First-principles data

hybrid DFT (HSE06) gives a (10-10)-oriented surface of ordered Mg<sub>0.5</sub>Zn<sub>0.5</sub>S<sub>0.5</sub>Se<sub>0.5</sub> (space group No. 186) (d<sub>slab</sub> = 3.5 Å) a calculated minimum vertical band gap of 3.859 eV.

hybrid DFT (HSE06) gives a (001)-oriented surface of Pd<sub>2</sub>Ni (space group No. 139) (d<sub>slab</sub> = 16.3 Å) (remark: doubtful: the cells may be in different spin or electronic states, so their differences needn't come from the stated change) a near-Fermi-level density of states (DOS, window half-width ≈ 0.2 eV) of 0.321 states/eV per atom, a spin polarisation of the electronic states near the Fermi level of -31.05 % and a highest spin magnetic moment among all atomic sites of 1.425 μB.

SOGGA predicts that a (110)-oriented surface of Hf<sub>4</sub>C<sub>3</sub>N (space group No. 123) (d<sub>slab</sub> = 6.9 Å) (remark: doubtful) has a workfunction of 3.31 eV.

DFT (r2SCAN) gives a neutral vacancy on the As sublattice in InAl<sub>2</sub>NAs<sub>2</sub> (space group No. 119) (calculated in a cell of 30 atoms) an avg. 1NN radial relaxation around the defect (+ outward, − inward) of -0.221 Å and a maximum host-atom displacement of 0.518 Å.

hybrid DFT (HSE06) predicts that Nb<sub>6</sub>CuAs<sub>2</sub> (space group No. 189) has a heat of formation of -0.36 eV per atom.

DFT (r2SCAN) predicts that MgPt6Al (space group P4/mmm) has a lattice parameter along the a axis of 3.911 Å and a unit cell dimension c of 7.807 Å.

rev-vdW-DF2 predicts that a neutral C interstitial defect in Y<sub>8</sub>SbTe<sub>4</sub>Se<sub>3</sub> (space group No. 166) (32-atom cell, μ<sub>i</sub> = μ<sub>i</sub>(pure element)) (remark: doubtful: it includes the strain energy of another functional's geometry) has an E<sub>f</sub> of 1.79 eV.

HSE06+D3 gives a two-dimensional crystal of Mg<sub>2</sub>SeI<sub>2</sub> (space group No. 164) (layer count 3) an electron affinity of 3.31 eV.

GAM predicts that a neutral Ir-on-Sc antisite in Sc<sub>2</sub>HfIr<sub>9</sub> (space group No. 123) (calculated in a cell of 24 atoms) has a near-Fermi-level density of states (DOS, window half-width ≈ 0.4 eV) of 0.812 states/eV per atom.

hybrid DFT (HSE06) gives a film, in (100) orientation, of Fe<sub>2</sub>CoPdNi<sub>2</sub> (thickness ≈ 11 Å, indices referred to the ordered cell, Au substituted for the outermost Ni) a workfunction of 4.22 eV.

DFT (r2SCAN) gives a P-for-S substitution (next to 3 Hf and 3 Sc) in Sc<sub>3</sub>HfC<sub>2</sub>S<sub>2</sub> (space group No. 156) (1 out of 8) a lattice parameter along the a axis of 3.437 Å, a unit cell dimension c of 11.93 Å, a mean dopant–neighbour distance over the 6 closest atoms of 2.645 Å and a lattice volume change on a per-atom basis of 0.379 %.

BEEF-vdW predicts that a neutral vacancy on the Cd sublattice (next to 4 Se) in ordered CdSe<sub>0.8</sub>Te<sub>0.2</sub> (space group No. 82) (30-atom cell, μ<sub>i</sub> = μ<sub>i</sub>(pure element)) (remark: doubtful: it includes the strain energy of another functional's geometry) has an E<sub>f</sub> of 2.89 eV.

DD-r2SCANH gives Co substituting for Sn in rutile SnO2 (space group P42/mnm) (1 in 8) a calculated widest band gap in the vicinity of the Fermi level of 2.191 eV, a calculated E<sub>LUMO</sub> − E<sub>HOMO</sub> of 2.191 eV, a net spin magnetization integrated over the cell of 1 μB and a highest spin magnetic moment among all atomic sites of 1.239 μB. Experiment gives undoped SnO2 (rutile, P42/mnm) a band gap of 3.8 eV (powder, UV-vis-NIR diffuse reflectance).

HSE12 predicts that the (001) surface of AgBO2 (space group C2/c) (9.5 Å film) has a calculated minimum vertical band gap of 4.033 eV.

DFT-PBEsol gives a (010)-oriented surface of ordered Hf<sub>0.6</sub>Ti<sub>0.4</sub>C (space group No. 71) (d<sub>slab</sub> = 4.5 Å) a near-Fermi-level density of states (DOS, window half-width ≈ 0.2 eV) of 0.196 states/eV per atom.

optB88-vdW predicts that a (11-20)-oriented surface of LuCuSi (space group No. 194) (d<sub>slab</sub> = 6.1 Å) has a workfunction of 4.44 eV.